Simulation summary

Q: What does r2SCAN+rVV10 give for Ag1 Ba2 Pd3 Sb4 (P-4m2, tetragonal)?
A: The shear modulus is 28.4 GPa, the Young's modulus is 76.0 GPa, the Poisson ratio is 0.34, the density is 8.00 g/cm³, the hydrostatic bulk modulus is 77.3 GPa and the universal anisotropy index is 0.10.

In experiments on MgMn2O4 (tetragonal spinel, I41/amd), the bulk modulus is 156 GPa (high-pressure synchrotron powder XRD).
Task: estimate the r2SCAN+U result for magnesium manganite (Cm, monoclinic).
Answer: shear modulus 64.3 GPa, Young's modulus 170 GPa, Poisson ratio 0.33, density 4.38 g/cm³, hydrostatic bulk modulus 163 GPa and universal anisotropy index 0.84

Q: What does r2SCAN give for Ca1 Ge2 Mg1 Rh1 (I-4m2, tetragonal)?
A: The shear modulus is 39.9 GPa, the Young's modulus is 103 GPa, the Poisson ratio is 0.30, the density is 5.46 g/cm³, the hydrostatic bulk modulus is 83.3 GPa and the universal anisotropy index is 0.25.

Q: What does r2SCAN+rVV10 give for C14H12O8S4 (P-1, triclinic)?
A: The shear modulus is 7.1 GPa, the Young's modulus is 18.2 GPa, the Poisson ratio is 0.28, the density is 1.76 g/cm³, the hydrostatic bulk modulus is 11.8 GPa and the universal anisotropy index is 4.0.

Task: estimate the r2SCAN result for Cu1 Sb1 Sn1 (F-43m, cubic).
Answer: shear modulus 14.5 GPa, Young's modulus 40.7 GPa, Poisson ratio 0.40, density 7.30 g/cm³, hydrostatic bulk modulus 70.4 GPa and universal anisotropy index 4.3

Q: What does r2SCAN give for As1 P3 S4 Y8 (R-3m, rhombohedral)?
A: The shear modulus is 61.4 GPa, the Young's modulus is 150 GPa, the Poisson ratio is 0.22, the density is 4.69 g/cm³, the hydrostatic bulk modulus is 90.8 GPa and the universal anisotropy index is 0.61.

Q: What does r2SCAN give for Au2 Cu1 Mg8 (C2/m, monoclinic)?
A: The shear modulus is 29.0 GPa, the Young's modulus is 74.5 GPa, the Poisson ratio is 0.29, the density is 5.12 g/cm³, the hydrostatic bulk modulus is 57.3 GPa and the universal anisotropy index is 0.62.

Q: What does r2SCAN+rVV10 give for C36H44 (P-1, triclinic)?
A: The shear modulus is 6.9 GPa, the Young's modulus is 17.9 GPa, the Poisson ratio is 0.29, the density is 1.24 g/cm³, the hydrostatic bulk modulus is 13.3 GPa and the universal anisotropy index is 2.9.

Q: What does r2SCAN+U give for Ca2 In1 Mo1 O6 (C2/m, monoclinic)?
A: The shear modulus is 66.4 GPa, the Young's modulus is 175 GPa, the Poisson ratio is 0.32, the density is 5.12 g/cm³, the hydrostatic bulk modulus is 157 GPa and the universal anisotropy index is 0.36.

Q: What does r2SCAN+rVV10 give for RbNb4Br11 (Pmma)?
A: The shear modulus is 16.8 GPa, the Young's modulus is 42.4 GPa, the Poisson ratio is 0.26, the density is 5.21 g/cm³, the hydrostatic bulk modulus is 27.0 GPa and the universal anisotropy index is 2.1.

Task: estimate the r2SCAN+rVV10 result for C13H14Cl2CoN2 (Imm2).
Answer: shear modulus 9.1 GPa, Young's modulus 22.9 GPa, Poisson ratio 0.26, density 1.75 g/cm³, hydrostatic bulk modulus 15.2 GPa and universal anisotropy index 0.69

Task: estimate the r2SCAN result for Al2 In1 Zn2 (I4/mmm, tetragonal).
Answer: shear modulus 37.2 GPa, Young's modulus 94.4 GPa, Poisson ratio 0.27, density 5.44 g/cm³, hydrostatic bulk modulus 67.9 GPa and universal anisotropy index 0.67

Q: What does r2SCAN give for SrAu4Zn6 (P-6m2)?
A: The shear modulus is 18.3 GPa, the Young's modulus is 51.6 GPa, the Poisson ratio is 0.41, the density is 10.5 g/cm³, the hydrostatic bulk modulus is 94.9 GPa and the universal anisotropy index is 0.45.

Task: estimate the r2SCAN+rVV10 result for Cr1 In2 Se4 (Imma, orthorhombic).
Answer: shear modulus 16.0 GPa, Young's modulus 44.1 GPa, Poisson ratio 0.38, density 5.68 g/cm³, hydrostatic bulk modulus 61.7 GPa and universal anisotropy index 2.5

Q: What does r2SCAN give for garnet-type Ca3In2Ge3O12?
A: The shear modulus is 62.3 GPa, the Young's modulus is 161 GPa, the Poisson ratio is 0.29, the density is 5.04 g/cm³, the hydrostatic bulk modulus is 130 GPa and the universal anisotropy index is 0.05.

Q: What does r2SCAN give for Ga2 Mg1 Rh3 (P4/mmm, tetragonal)?
A: The shear modulus is 91.4 GPa, the Young's modulus is 234 GPa, the Poisson ratio is 0.28, the density is 9.43 g/cm³, the hydrostatic bulk modulus is 175 GPa and the universal anisotropy index is 0.02.